Computed values

Compound, Symmetry, Case, Method, Remark, Average volume per atom [Å^3/atom], measured
AlCo, R-3m, no spin, DFT (PBE), -, 12.2, -
NbWMo2Se8, Pmm2, +1.5% biaxial strain in the (010) plane, GFN1-xTB (tight binding), -, 19.4, -
ordered GaP0.4As0.6, I-4m2, -, GFN1-xTB (tight binding), -, 23.3, -
Ga2ScN3, P3m1, -, DFT (r2SCAN), -, 12.5, -
SnCSi, P3m1, -, DFT (PBE), -, 19.0, -
TaNbNi6, Pmm2, -1.5% biaxial strain in the (100) plane, SevenNet-l3i5 (machine-learned potential), -, 12.2, -
PtLiF6, R-3, +0.5% uniaxial strain along [0001], AM05, -, 11.9, -
FeMnP2, Pmn21, -, PET-OMat-S (machine-learned potential), -, 11.5, -
WO2Cl, P4/mmm, -0.8% biaxial strain in the (001) plane, PET-OMat-S (machine-learned potential), -, 18.5, -
SnSb2P2I2, R3m, -, PBE+D3(BJ), -, 26.9, -
2H-GaP, -, -, SevenNet-0+D3(BJ) (machine-learned potential), -, 20.1, GaP (F-43m): volume = 20.24 Å³/atom (diffraction)
AlScYN3, Cm, +1% uniaxial strain along [010], DFT (PBEsol), -, 11.3, -
Ru2SrAs2, I4/mmm, -2% uniaxial strain along [100], SevenNet-0 (machine-learned potential), -, 20.1, -
Ni5YSb, Pnma, -, DFT (PBE), -, 14.3, -
AgIrPt2, C2/m, -, DFT (PBEsol), -, 15.1, -
ordered Ga0.2Al0.8Sb, Imm2, -, MACE-MPA-0+D3(BJ) (machine-learned potential), -, 28.9, -
SnZrPb2O6, P4/mmm, -, DFT (LDA), -, 13.7, -
rock-salt GeS, -, at 7.5 GPa, DFT (r2SCAN), -, 17.8, GeS (Pnma) at ambient pressure: volume = 20.48 Å³/atom (diffraction)
GaCaN, P4/nmm, +1.6% biaxial strain in the (001) plane, PET-OMAD-S (machine-learned potential), -, 15.9, unstrained GaCaN (P4/nmm): volume = 16.05 Å³/atom (diffraction)
Mg2AsBr, R-3m, -, DFT (LDA), -, 22.2, -
Si-III, -, -, DFT (PBE), -, 18.4, volume = 18.26 Å³/atom (diffraction)
tetragonal RuNb, -, +1% uniaxial strain along [110], SevenNet-0 (machine-learned potential), -, 16.2, unstrained RuNb (P4/mmm): volume = 15.21 Å³/atom (diffraction)
AlZr2, I4/mcm, -1% biaxial strain in the (001) plane, DFT (r2SCAN), -, 20.8, -
InNbO4, P-4m2, -, DFT (r2SCAN), -, 11.2, InNbO4 (P2/c): volume = 11.96 Å³/atom (diffraction)
ordered HfW0.5Mo1.5N3, P3m1, at 2 GPa, DFT (PBEsol), -, 10.3, -
ZnCuMg2O4, P4/mmm, -, DFT (LDA), -, 9.2, -
Al2Ga2InScN6, Cm, -, DFT (PBEsol), -, 12.2, -
HfSi4C5, I-4, -, DFT (PBE), -, 11.4, -
Ru2Si, P-62m, at 5 GPa, DFT (PBEsol), -, 13.0, -
θ-TaN, P-6m2, -, revPBE, -, 11.0, volume = 10.78 Å³/atom (diffraction)
ordered Ba0.5Sr0.5HfO3, P4/mmm, +1.5% biaxial strain in the (110) plane, DFT (PBEsol), -, 14.3, -
TiPbSr2O6, P4mm, -, DFT (LDA), doubtful: it relaxed to a cell whose proportions differ from the given one's by over 8%, 13.6, -